First-principles data

When a neutral vacant antimony site (Vac<sub>Sb</sub>) in cubic GaSb (32 atoms/cell) is calculated with DFT (PBEsol), the mean outward NN displacement Δr around the defect is -0.363 Å and the maximum host-atom displacement Δr<sub>max</sub> is 0.363 Å. When a substitutional hafnium impurity at the titanium site (Hf<sub>Ti</sub>) (next to 1 Ti, 12 V and 3 Zr) in ordered Zr<sub>0.25</sub>Ti<sub>0.75</sub>V<sub>2</sub> in P3m1 (substitution level 1/9) is calculated with r2SCAN meta-GGA, the density of states within about 0.4 eV of the Fermi energy is 1.687 states/eV per atom. We ran r2SCAN meta-GGA on a (110)-oriented MnFe<sub>2</sub>PdNi<sub>2</sub> surface in P4/mmm (film 3.7 angstroms in thickness) and found that its density of states within about 0.2 eV of the Fermi energy is 0.607 states/eV per atom and its maximum local spin moment is 4.095 μB. In experiments on Sr2CoMoO6 (I4/m), the formation enthalpy is -2423 kJ/mol, or -2.511 eV/atom (powder, 298.15 K, drop solution calorimetry). When double perovskite Sr2CoMoO6 in #87 is calculated with MS-PBEl (remark: doubtful: it includes the strain energy of another functional's geometry), the ΔH<sub>f</sub> is -2.20 eV atom⁻¹. We ran TM on Fe<sub>6</sub>Co<sub>3</sub>Pt<sub>2</sub>Ni in P4mm and found that its density of states within about 0.4 eV of the Fermi energy is 0.759 states/eV per atom, its DOS spin polarization near E<sub>F</sub> is -56.72 % and its maximum local spin moment is 2.960 μB. When a (11-20)-oriented ordered Cd<sub>0.75</sub>Zn<sub>0.25</sub>S<sub>0.5</sub>Te<sub>0.5</sub> surface in P3m1 (film 8.5 angstroms in thickness) is calculated with HSE06 hybrid DFT, the surface energy per unit area is 0.21 J m-2. When a neutral vacant oxygen site (Vac<sub>O</sub>) (site 2 of 6) in SrTaNO<sub>2</sub> in Pm (30 atoms/cell) is calculated with BLYP, the total magnetic moment per cell is 0.000 μB and the maximum local spin moment is 0.000 μB. When a (101)-oriented Cu<sub>2</sub>CoBr<sub>4</sub> surface in I-42m (film 4.9 angstroms in thickness) is calculated with DFT (PBEsol), the valence band maximum below the vacuum level is 5.40 eV. When Nb2CoRuAl in C2/c is calculated with DFT (PBEsol), the volume is 15.1 Å³/atom. We ran HSE06 hybrid DFT on a substitutional strontium impurity at the lanthanum site (Sr<sub>La</sub>) (next to 3 S and 3 Se) in La<sub>8</sub>AsSe<sub>4</sub>S<sub>3</sub> in R-3m (substitution level 1/16) and found that its ΔE<sub>sub</sub> is 0.27 eV. When C<sub>3</sub>Se<sub>2</sub>Cl<sub>4</sub> in P2<sub>1</sub>/m is calculated with DD-RSH-CAM, the calculated maximum gap around the Fermi energy is 3.449 eV and the calculated HOMO-LUMO gap is 3.449 eV. We ran HSE06 hybrid DFT on ordered Cd<sub>0.75</sub>Zn<sub>0.25</sub>S<sub>0.75</sub>Te<sub>0.25</sub> in Cm and found that its calculated maximum gap around the Fermi energy is 1.194 eV and its calculated HOMO-LUMO gap is 1.194 eV. When a neutral vacant zinc site (Vac<sub>Zn</sub>) (site 2 of 3) in ordered SrZn<sub>2</sub>In<sub>0.5</sub>Al<sub>1.5</sub> in P-4m2 (30 atoms/cell) is calculated with rev-vdW-DF2, the density of states within about 0.4 eV of the Fermi energy is 0.413 states/eV per atom. We ran HSE06 hybrid DFT on ScGeSb<sub>3</sub>Te<sub>7</sub> in P3m1 and found that its calculated maximum gap around the Fermi energy is 0.590 eV and its calculated HOMO-LUMO gap is 0.590 eV. When a film, in (0001) orientation, of Ti<sub>3</sub>W<sub>4</sub> (approximately 13 Å thick, {111} in cubic notation) is calculated with MS-PBEl, the work function φ is 4.47 eV. We ran HSE06 hybrid DFT on a substitutional zinc impurity at the gallium site (Zn<sub>Ga</sub>) (site 3 of 5) in In<sub>2</sub>Ga<sub>5</sub>P<sub>3</sub>Sb<sub>4</sub> in P1 (substitution level 1/15) and found that its ΔE<sub>sub</sub> is 0.58 eV.